First-principles data

[GGA-PBEsol] orthorhombic MgLa₂CN (space group #65), (1,1) superlattice: V/N = 20 Å^3/atom
[HSE06] monoclinic CoPdPt₆Si₄ (space group #6): V/N = 14 Å^3/atom
[PET-OMat-S (machine-learned potential)] orthorhombic W₂B₃ (space group #63): V/N = 10 Å^3/atom
[PET-OMAD-S (machine-learned potential)] AgIn3SbAsSe2 (space group Pmm2), 3 + 3 superlattice: V/N = 29 Å^3/atom
[SevenNet-l3i5 (machine-learned potential)] Ti2Mo2GeSi (space group P4mm): V/N = 15 Å^3/atom
[mBEEF] trigonal ordered Ta₀.₅Nb₀.₅Ir₃ (space group #164), (2,2) superlattice: V/N = 14 Å^3/atom
[HISS] monoclinic HfLi₂Ag₂Hg (space group #8): V/N = 18 Å^3/atom
[PET-OMat-S (machine-learned potential)] hexagonal BaCuSb (space group #194): V/N = 30 Å^3/atom
[HSE06] trigonal YLu (space group #164), (2,2) superlattice: V/N = 32 Å^3/atom
[HISS] rhombohedral Nb₃TaTiMo₂ (space group #160), (1,1) superlattice: V/N = 17 Å^3/atom
[MACE-MPA-0+D3(BJ) (machine-learned potential)] monoclinic K₂CeI₅Br (space group #8): V/N = 41 Å^3/atom
[GAM] Pt5Ru (space group Cmmm): V/N = 15 Å^3/atom
[rev-vdW-DF2] trigonal GeGaBiSe (space group #156): V/N = 28 Å^3/atom
[r²SCAN] orthorhombic Li₂MnBr₄ (space group #65): V/N = 24 Å^3/atom
[GGA-PBEsol] tetragonal Ti₂CO (space group #123): V/N = 10 Å^3/atom
[r2SCAN+rVV10] monoclinic ordered SnCdSe₀.₅S₀.₅Te (space group #6): V/N = 27 Å^3/atom
[r²SCAN] monoclinic MgCdC₃ (space group #13), (2,2) superlattice: V/N = 12 Å^3/atom
[PET-OMat-S (machine-learned potential)] rhombohedral CaHfSb₂ (space group #166): V/N = 28 Å^3/atom
[r2SCAN+D3(BJ)] monoclinic ZrSeS (space group #10): V/N = 24 Å^3/atom
[GGA-PBEsol] trigonal Cs₂Al₂BiAsH₂ (space group #156), (2,2) superlattice: V/N = 27 Å^3/atom
[HSE03] tetragonal Sr₂Ag₄ZnGe₃ (space group #115): V/N = 22 Å^3/atom
[HSE06] monoclinic ordered NbMo₂.₅W₂.₅ (space group #10), (1,1) superlattice: V/N = 16 Å^3/atom
[r²SCAN] triclinic Cd₃Zn₃SeSTe₄ (space group #1), (2,2) superlattice: V/N = 29 Å^3/atom
[r²SCAN] huanzalaite (MgWO₄): V/N = 11 Å^3/atom; vs measured: volume = 10.98 Å³/atom (diffraction)
[GGA-PBEsol] tetragonal Zr₂TaAu (space group #123): V/N = 19 Å^3/atom
[N12] NiAs-type TiS: V/N = 14 Å^3/atom; vs measured: volume = 15.18 Å³/atom (diffraction)
[r²SCAN] Ti2WAl2Ga (space group C2/m): V/N = 16 Å^3/atom
[r²SCAN] hexagonal La₂NiCuAs₂ (space group #187): V/N = 21 Å^3/atom
[MACE-MPA-0 (machine-learned potential)] tetragonal CrRh₃Zn₂ (space group #123): V/N = 14 Å^3/atom
[GGA-PBEsol] trigonal Rh₆FeIr (space group #164), (2,2) superlattice: V/N = 13 Å^3/atom
[PET-OMat-S (machine-learned potential)] Fe3Co3Pt2 (space group Pmm2), 1 + 1 superlattice: V/N = 12 Å^3/atom
[HSE06] orthorhombic PtPdNiAl (space group #47): V/N = 14 Å^3/atom